GGA-PBE run on InGaPAs (P3m1), (11-20) surface, 8.3 Å film finished: electron affinity χ = 3.89 eV
GGA-PBE run on BaPbZr2O6 (Pmm2) finished: cell length a = 4.205 Å, unit-cell edge length b = 8.402 Å, c = 4.248 Å
GGA-PBE run on BaSi (Cmcm) finished: mean density of states in a window of roughly ±0.2 eV centred on EF = 0.334 states/eV per atom, mean Fermi velocity ⟨vF⟩ = 2.873 10⁵ m/s
GGA-PBEsol run on (100)-oriented GeO2 surface (P4_32_12), 7.5 Å slab finished: VBM depth below vacuum = 7.55 eV
PET-OMAD-S+D3(BJ) (machine-learned potential) run on In2PAs (P3m1) finished: volume = 26.0 Å^3/atom
r²SCAN run on TiTaNbC3 (Imm2) finished: mean density of states in a window of roughly ±0.4 eV centred on EF = 0.294 states/eV per atom
r²SCAN run on Sn2GeSi7C2 (Cm) finished: average nearest-neighbor distance for germanium atoms = 2.322 Å, average nearest-neighbor distance for tin atoms = 2.221 Å
GGA-PBE run on MgNb2O6 (P-42_1m) finished: enthalpy of formation = -2.75 eV atom⁻¹; vs measured: MgNb2O6 (Pbcn): formation enthalpy -2576 kJ/mol, or -2.966 eV/atom (powder, DSC heat of reaction of MgO with Nb2O5)